compound; symmetry; method; remark; result; observed
V2RuIrRh8; C2/m; r2SCAN; -; "mass density 12.41 g cm⁻³; mean nearest-neighbour distance 2.636 angstrom; lattice parameter a 7.573 angstrom; unit-cell parameter b 7.583 angstrom; c-axis length 5.984 angstrom; cell angle beta (conventional cell) 108.5 °"; -
Li2CdSiTe4; I-42m; HSE06; -; "mass density 4.533 g cm⁻³; mean nearest-neighbour distance 2.614 angstrom; lattice parameter a 6.214 angstrom; c-axis length 12.61 angstrom; average distance between Te and its 4 nearest neighbours 2.710 angstrom"; -
NiRh2S4; Fd-3m; r2SCAN; -; "mass density 5.781 g cm⁻³; mean nearest-neighbour distance 2.231 angstrom; lattice parameter a 9.664 angstrom; average distance between Ni and its 4 nearest neighbours 2.176 angstrom"; a = 9.64 Å (spinel, impure sample)
AgB2C8CuN8; F-43m; HSE06; -; "mass density 1.881 g cm⁻³; mean nearest-neighbour distance 1.292 angstrom; lattice parameter a 11.23 angstrom; average distance between Cu and its 4 nearest neighbours 2.096 angstrom; average distance between Ag and its 4 nearest neighbours 2.159 angstrom"; -
Zr3TaSi4C8; P1; r2SCAN; -; "mass density 5.464 g cm⁻³; mean nearest-neighbour distance 1.953 angstrom; lattice parameter a 5.989 angstrom; unit-cell parameter b 6.024 angstrom; c-axis length 6.637 angstrom; average distance between Ta and its 5 nearest neighbours 2.203 angstrom"; -
Co6GaGeSc8; I4/mmm; PBEsol; -; "mass density 5.739 g cm⁻³; mean nearest-neighbour distance 2.683 angstrom; lattice parameter a 4.413 angstrom; c-axis length 25.42 angstrom; average distance between Ga and its 14 nearest neighbours 2.983 angstrom; average distance between Ge and its 14 nearest neighbours 2.984 angstrom"; -
I8Pd4Se3Te; Cm; r2SCAN+D3(BJ); -; "mass density 6.449 g cm⁻³; mean nearest-neighbour distance 2.686 angstrom; lattice parameter a 13.71 angstrom; unit-cell parameter b 7.787 angstrom; c-axis length 9.298 angstrom; cell angle beta (conventional cell) 110.5 °"; -
Ta3Mo3C4N2; P2; r2SCAN; -; "mass density 11.73 g cm⁻³; mean nearest-neighbour distance 2.201 angstrom; lattice parameter a 4.099 angstrom; unit-cell parameter b 5.095 angstrom; c-axis length 6.411 angstrom; cell angle beta (conventional cell) 106.6 °"; -
Cu4Ni7PdSn4; Pmmm; r2SCAN; -; "mass density 9.734 g cm⁻³; mean nearest-neighbour distance 2.606 angstrom; lattice parameter a 3.689 angstrom; unit-cell parameter b 7.528 angstrom; c-axis length 7.657 angstrom; average distance between Pd and its 12 nearest neighbours 2.703 angstrom"; -
ordered In2Se0.5S0.5; Pm; PBEsol; -; "mass density 6.332 g cm⁻³; mean nearest-neighbour distance 2.803 angstrom; average distance between Se and its 6 nearest neighbours 2.880 angstrom; average distance between S and its 6 nearest neighbours 2.845 angstrom"; -
Cu4Zn2SiGeS8; C2; PBEsol; -; "mass density 4.303 g cm⁻³; mean nearest-neighbour distance 2.231 angstrom; lattice parameter a 7.421 angstrom; unit-cell parameter b 10.40 angstrom; c-axis length 7.422 angstrom; cell angle beta (conventional cell) 90.01 °"; -
Ag3AsK3Sb; R3m; HSE06; -; "mass density 4.358 g cm⁻³; mean nearest-neighbour distance 2.966 angstrom; lattice parameter a 6.164 angstrom; c-axis length 22.15 angstrom; average distance between Sb and its 3 nearest neighbours 2.714 angstrom; average distance between As and its 3 nearest neighbours 2.562 angstrom"; -
Br2Cl3IPt2; Cc; r2SCAN; -; "mass density 5.810 g cm⁻³; mean nearest-neighbour distance 2.391 angstrom; lattice parameter a 6.425 angstrom; unit-cell parameter b 11.45 angstrom; c-axis length 12.52 angstrom; cell angle beta (conventional cell) 103.5 °"; -
AlCdCuHgS4; I-4; HSE06; -; "mass density 5.060 g cm⁻³; mean nearest-neighbour distance 2.345 angstrom; lattice parameter a 5.608 angstrom; c-axis length 11.10 angstrom; average distance between Hg and its 4 nearest neighbours 2.569 angstrom; average distance between Cd and its 4 nearest neighbours 2.539 angstrom"; -
MgHgZn2Te4; I-42m; HSE06; -; "mass density 5.680 g cm⁻³; mean nearest-neighbour distance 2.710 angstrom; lattice parameter a 6.296 angstrom; c-axis length 12.77 angstrom; average distance between Te and its 4 nearest neighbours 2.741 angstrom"; -
Hf4ZrTiN2; C2/m; r2SCAN; -; "mass density 10.83 g cm⁻³; mean nearest-neighbour distance 2.170 angstrom; average distance between Ti and its 2 nearest neighbours 2.074 angstrom; average distance between Zr and its 2 nearest neighbours 2.248 angstrom"; -
Ni3Pt5Si4; I-42m; r2SCAN; -; "mass density 12.25 g cm⁻³; mean nearest-neighbour distance 2.383 angstrom; lattice parameter a 5.498 angstrom; c-axis length 11.33 angstrom; average distance between Pt and its 10 nearest neighbours 2.632 angstrom; average distance between Ni and its 10 nearest neighbours 2.622 angstrom"; -
Fe6Ga4Ge3Si5; Amm2; r2SCAN; -; "mass density 7.049 g cm⁻³; mean nearest-neighbour distance 2.385 angstrom; lattice parameter a 10.24 angstrom; unit-cell parameter b 3.633 angstrom; c-axis length 12.31 angstrom; average distance between Si and its 7 nearest neighbours 2.441 angstrom"; -
Fe8GaGe2Sn5; I4/mmm; PBEsol; -; "mass density 9.649 g cm⁻³; mean nearest-neighbour distance 2.565 angstrom; lattice parameter a 4.230 angstrom; c-axis length 24.15 angstrom; average distance between Ga and its 8 nearest neighbours 2.587 angstrom; average distance between Sn and its 8 nearest neighbours 2.638 angstrom"; -
Au3La4Ru; Pmm2; r2SCAN; -; "mass density 9.696 g cm⁻³; mean nearest-neighbour distance 2.918 angstrom; lattice parameter a 4.069 angstrom; unit-cell parameter b 4.791 angstrom; c-axis length 10.96 angstrom; average distance between Au and its 2 nearest neighbours 3.074 angstrom"; -
Cd3S2Se3Zn2; Cm; HSE06; -; "mass density 5.097 g cm⁻³; mean nearest-neighbour distance 2.474 angstrom; lattice parameter a 21.66 angstrom; unit-cell parameter b 4.122 angstrom; c-axis length 5.820 angstrom; cell angle beta (conventional cell) 105.4 °"; -
Cr4FeIr4; Imm2; r2SCAN; doubtful: two programs disagree under PBEsol; "mass density 15.11 g cm⁻³; mean nearest-neighbour distance 2.552 angstrom; average distance between Fe and its 12 nearest neighbours 2.594 angstrom"; -
xenotime-type AsO4Sc; -; HSE06; -; "mass density 4.385 g cm⁻³; mean nearest-neighbour distance 1.764 angstrom; lattice parameter a 6.742 angstrom; c-axis length 6.128 angstrom; average distance between As and its 4 nearest neighbours 1.686 angstrom"; a = 6.71, c = 6.113 Å (zircon)
LaScPd5PtSi; Cm; r2SCAN; -; "mass density 9.839 g cm⁻³; mean nearest-neighbour distance 2.495 angstrom; lattice parameter a 9.766 angstrom; unit-cell parameter b 5.741 angstrom; c-axis length 6.486 angstrom; cell angle beta (conventional cell) 119.3 °"; -
Ni2Si3SnSr2; Cm; PBEsol; -; "mass density 5.353 g cm⁻³; mean nearest-neighbour distance 2.552 angstrom; lattice parameter a 8.708 angstrom; unit-cell parameter b 8.305 angstrom; c-axis length 8.776 angstrom; cell angle beta (conventional cell) 104.3 °"; -
fergusonite LuNbO4; C2/c; HSE06; -; "mass density 7.697 g cm⁻³; mean nearest-neighbour distance 1.938 angstrom; lattice parameter a 6.990 angstrom; unit-cell parameter b 10.87 angstrom; c-axis length 5.044 angstrom; cell angle beta (conventional cell) 131.7 °"; a = 6.981, b = 10.827, c = 5.041 Å (single crystal, single-crystal X-ray diffraction, on the paper's own axes)
HgMg2Se2Te2Zn; Amm2; PBEsol; -; "mass density 5.222 g cm⁻³; mean nearest-neighbour distance 2.585 angstrom; lattice parameter a 4.328 angstrom; unit-cell parameter b 8.767 angstrom; c-axis length 12.20 angstrom; average distance between Zn and its 4 nearest neighbours 2.583 angstrom"; -
Ca2NP3SnZr; Pm; r2SCAN; -; "mass density 4.049 g cm⁻³; mean nearest-neighbour distance 2.485 angstrom; lattice parameter a 6.901 angstrom; unit-cell parameter b 3.650 angstrom; c-axis length 6.951 angstrom; cell angle beta (conventional cell) 111.6 °"; -
Au4Cr3Pt; Cmmm; r2SCAN; not the ground state; "mass density 14.23 g cm⁻³; mean nearest-neighbour distance 2.758 angstrom; lattice parameter a 7.483 angstrom; unit-cell parameter b 8.280 angstrom; c-axis length 4.290 angstrom; average distance between Pt and its 12 nearest neighbours 2.868 angstrom"; -
Al3Ga2PSb4; Cm; HSE06; -; "mass density 4.506 g cm⁻³; mean nearest-neighbour distance 2.548 angstrom; lattice parameter a 14.09 angstrom; unit-cell parameter b 4.262 angstrom; c-axis length 10.42 angstrom; cell angle beta (conventional cell) 119.6 °"; -
AgAuBr3Cl3Cs2; Fmm2; r2SCAN; -; "mass density 4.742 g cm⁻³; mean nearest-neighbour distance 2.684 angstrom; lattice parameter a 10.48 angstrom; unit-cell parameter b 10.72 angstrom; c-axis length 11.43 angstrom; average Cl nearest-neighbor distance 2.355 angstrom"; -
HfKLaO6Zr; Cm; r2SCAN; -; "mass density 4.790 g cm⁻³; mean nearest-neighbour distance 2.095 angstrom; lattice parameter a 11.84 angstrom; unit-cell parameter b 5.721 angstrom; c-axis length 6.040 angstrom; cell angle beta (conventional cell) 112.9 °"; -